DFT results

[DFT-r2SCAN] TlZr2TaO8 in Cmmm: r2SCAN gap without the coupling = 2.19 eV
[DFT-r2SCAN] AgTcO4Br in No. 12: r2SCAN gap without the coupling = 0.84 eV
[DFT-r2SCAN] Rb2Si2O5 in No. 15: r2SCAN gap without the coupling = 4.76 eV
[DFT-r2SCAN] K3AuI2 in No. 71: r2SCAN gap without the coupling = 3.79 eV
[DFT-r2SCAN] CuGa5Se8 in No. 111: r2SCAN gap without the coupling = 0.80 eV
[DFT-r2SCAN] Li2PbCdBr6 in R3: r2SCAN gap without the coupling = 3.45 eV
[DFT-r2SCAN] ZnIn2Se4 in No. 111: r2SCAN gap without the coupling = 1.43 eV [experiment: ZnIn2Se4 (defect chalcopyrite, I-4): band gap = 1.82 eV (photoelectric)]
[DFT-r2SCAN] Pb2RhF7 in No. 14: r2SCAN gap without the coupling = 2.29 eV
[DFT-r2SCAN] SrBi2B4O10 in No. 2: r2SCAN gap without the coupling = 4.19 eV
[DFT-r2SCAN] HgSbI in No. 12: r2SCAN gap without the coupling = 0.99 eV
[DFT-r2SCAN] CsK2TaTe4 in No. 121: r2SCAN gap without the coupling = 1.48 eV
[DFT-r2SCAN] Ba2ThTiS6 in C2/m: r2SCAN gap without the coupling = 1.09 eV
[DFT-r2SCAN] BaBiAlSe4 in No. 11: r2SCAN gap without the coupling = 1.69 eV
[DFT-r2SCAN] ordered HfSe1.5S0.5 in No. 31: r2SCAN gap without the coupling = 0.92 eV [experiment: HfSe1.5S0.5 (alloy, P-3m1): band gap = 1.35 eV (300 K, optical absorption edge)]
[DFT-r2SCAN] SrPbBi2TiNb2O12 in No. 107: r2SCAN gap without the coupling = 1.62 eV
[DFT-r2SCAN] PbHgF6 in R-3: r2SCAN gap without the coupling = 1.90 eV
[DFT-r2SCAN] K3LuSb2O6 in No. 164: r2SCAN gap without the coupling = 3.01 eV
[DFT-r2SCAN] C12H10N2S2Sn in No. 2: r2SCAN gap without the coupling = 2.09 eV
[DFT-r2SCAN] InF2 in No. 15: r2SCAN gap without the coupling = 1.37 eV
[DFT-r2SCAN] PbYIO6 in No. 163: r2SCAN gap without the coupling = 2.40 eV
[DFT-r2SCAN] Fr2KNbTe4 in No. 121: r2SCAN gap without the coupling = 1.44 eV
[DFT-r2SCAN] NaClO4 in No. 62: r2SCAN gap without the coupling = 6.44 eV
[DFT-r2SCAN] C13H12Cl2O6Zn in No. 2: r2SCAN gap without the coupling = 2.59 eV
[DFT-r2SCAN] Ag2(SH)Cl in P4mm: r2SCAN gap without the coupling = 1.56 eV